DFT results

Ir3Co [Imm2], ↑↑↓ spin order | HSE | calculated band gap Eg: 0.0 eV
Mo12Al3Ir [Fm-3] | r²SCAN | calculated band gap Eg: 0.0 eV
Ba2Cu3O5 [Immm] | GGA-PBEsol | ΔHf: -1.5 eV per atom
Co4Ni4N [I4/mmm], +3.6% uniaxial strain along [001], other dimensions held | MS1 | total magnetic moment per atom: 1.0 μ_B/atom
Sn2TiO4 [P4_2/mbc], (001) plane strained biaxially by +3% | HSE | calculated Eg (direct): 2.164 eV [experimental value: unstrained Sn2TiO4 (P42/mbc): band gap = 1.5 eV (powder, surface photovoltage spectroscopy)]
Mn3Ni2IrSi6 [C2/m] | HSE12s | atomic volume: 11 Å³ per atom
NbP2 [C2/m] | PET-MAD-S 1.6+D3(BJ) (machine-learned potential) | atomic volume: 16 Å³ per atom
CaSb2O6 [P4/mmm] | r²SCAN | calculated band gap Eg: 0.5 eV [experimental value: CaSb2O6 (layered structure, P-31m): band gap = 3.6 eV]
Nb3C2N [Immm] | GGA-PBEsol | density of states within about 0.2 eV of the Fermi energy: 0.379 states/eV per atom
Cs2AgAuTe2 [P-6m2] | vdW-DF3-opt1 | wavenumber of the lowest-lying optical phonon at the Brillouin zone centre (negative if imaginary): 33.29 1/cm
Pb5Sn2Se7 [Immm], Immm order with 29% unlike pairs | GFN1-xTB (tight binding) | atomic volume: 25 Å³ per atom
Pd2CuGa [P4/mmm] | HISS | density of states within about 0.2 eV of the Fermi energy: 0.145 states/eV per atom
Hf6NiAs2 [P-62m] | GGA-PBEsol | density of states within about 0.2 eV of the Fermi energy: 0.636 states/eV per atom
C28H30O2S2 [P-1], at 3 GPa | SCC-DFTB+LJ (tight binding) | calculated band gap Eg: 1.4 eV
Ba2RuMgN [P4/mmm] | HSE | ΔHf: -0.2 eV per atom
TaPd [P4/nmm], -1.5% biaxial strain in the (001) plane | r²SCAN | out-of-plane strain normal to (001): 1.946 %
ordered Ga0.125Al0.875Sb0.25As0.75 [Pm] | GGA-PBEsol | electron band mass: 0.27 m₀
Ta5Co4Mo [P4/mmm] | HSE | wavenumber of the lowest-lying optical phonon at the Brillouin zone centre (negative if imaginary): 32.91 1/cm
Be4CdTe5 [P3m1] | HSE | calculated Eg (direct): 1.998 eV | hole effective mass (harmonic mean over directions): 0.432 m₀
TiCoCuNi [F-43m] | DFT-LDA | density of states within about 0.2 eV of the Fermi energy: 0.869 states/eV per atom | average band velocity magnitude at EF: 2.118 10⁵ m/s
Ca2MnBiO6 [C2/m], uniaxially strained by -2.4% along [010] | GGA-PBEsol | density of states within about 0.2 eV of the Fermi energy: 0.306 states/eV per atom | spin polarization P close to the Fermi level: 30.18 % | largest on-site spin moment: 2.592 Bohr magnetons | energy relative to the unstrained structure: 4.144 meV/atom | axial stress under uniaxial loading (tensile positive): -4.254 GPa
C4H10Cl2N6O4Zn [P21/c], at 4 GPa | BEEF-vdW | calculated Eg (direct): 4.713 eV
FeGa6Ge2 [P-62m] | r²SCAN | density of states within about 0.2 eV of the Fermi energy: 0.308 states/eV per atom
CoNiAl2 [Pmma] | PET-OMat-S (machine-learned potential) | ΔHf: -0.6 eV per atom